Task: estimate the r²SCAN result for CoCr<sub>2</sub>Se<sub>4</sub> in C2/m, No. 12.
Answer: calculated band gap E<sub>g</sub> 0.43 eV

In the lab, BaZn2As2 (I4/mmm) shows a band gap of 0.23 eV (tetragonal ThCr2Si2-type (beta), ceramic, four-probe dc conductivity).
Task: estimate the r²SCAN result for β-BaZn2As2 in I4/mmm.
Answer: calculated band gap E<sub>g</sub> 0.00 eV

Q: What does r2SCAN+rVV10 give for KAlTe<sub>2</sub> in I4/mcm, No. 140?
A: The calculated band gap E<sub>g</sub> is 2.10 eV.

Measurements on Ga2Te5 (I4/m) find a smallest direct gap of 1.36 eV (film, optical absorption corrected for scattering).
Q: What does r2SCAN+rVV10 give for Ga<sub>2</sub>Te<sub>5</sub> in C2/m, No. 12?
A: The calculated band gap E<sub>g</sub> is 0.53 eV.